1. tungsten phosphide in P6₃mc: MACE-MPA-0 (machine-learned potential) atomic volume 15.9 A^3/atom [observed: WP (Pnma): volume = 14.39 Å³/atom (diffraction)]
2. titanium dioxide in P6₃/mmc: rigid-ion Morse (force field) atomic volume 23.3 A^3/atom [observed: TiO2 (P42/mnm): volume = 10.40 Å³/atom (diffraction)]
3. Al₆AsPN₄ in Cm: MACE-MPA-0 (machine-learned potential) atomic volume 13.5 A^3/atom
4. ordered Cs₀.₅K₀.₅Sn₂Cl₅ in I422: PBE atomic volume 31.5 A^3/atom
5. Ta₄HfNbC₆ in Cmmm: PET-OMat-S (machine-learned potential) atomic volume 11.4 A^3/atom
6. Bi4Sb2Te9 in C2/m: PET-OMAD-S+D3(BJ) (machine-learned potential) atomic volume 30.9 A^3/atom
7. Ba2ScTaO6 in P4/mmm: MACE-MPA-0 (machine-learned potential) atomic volume 14.5 A^3/atom
8. diamond cubic Si in Fd-3m: LDA atomic volume 19.8 A^3/atom [observed: volume = 20.02 Å³/atom (diffraction)]